LDA run on LiTaIrAl (F-43m), (110) surface, 19.4 Å film (remark: doubtful: it includes the strain energy of another functional's geometry) finished: surface energy σ = 2.61 J/m^2
LDA run on trigonal YCu2As2 (P-3m1, trigonal) finished: calculated band gap = 0.00 eV
LDA run on tetragonal PuMn2Si2 (I4/mmm, tetragonal) finished: N(E) within ~0.2 eV of E_F = 1.893 states/eV per atom, spin polarization P close to the Fermi level = 74.60 %, maximum site-projected spin moment = 4.530 Bohr magnetons
DD-r2SCANH run on wolframite-type GaTaO4 (P2/c, monoclinic), Pt incorporated on the Ga sublattice (PtGa), 25% Pt doping finished: calculated E_LUMO − E_HOMO = 2.055 eV, total spin magnetic moment of the cell = 1 Bohr magnetons, maximum site-projected spin moment = 0.604 Bohr magnetons
DD-r2SCANH run on tetragonal In3AlP4 (I-42m, tetragonal), neutral vacancy on the In sublattice (VIn) (site 2 of 2), 32-atom host supercell finished: calculated largest eigenvalue gap in the neighborhood of the Fermi level = 1.408 eV, calculated E_LUMO − E_HOMO = 0.000 eV; vs observed: In3AlP4 (alloy, P63mc): band gap 2.05 eV (nanostructure, 300 K, cathodoluminescence)
DD-r2SCANH run on B-Ta2O5, Mo incorporated on the Ta sublattice (MoTa), 12.5% Mo doping (remark: doubtful) finished: calculated largest eigenvalue gap in the neighborhood of the Fermi level = 2.466 eV; vs observed: undoped Ta2O5 (phase not stated): band gap 4.0 eV
HSE06 run on tetragonal Ni4Al (001) surface (I4/m, tetragonal), film thickness 5.3 Å (remark: doubtful: it includes the strain energy of another functional's geometry) finished: surface energy σ = 2.27 J/m^2
vdW-DF-cx run on HgZnTe2 (I-42d), Bi substituting for Te, 1 in 16 finished: energy of substitution = 1.33 eV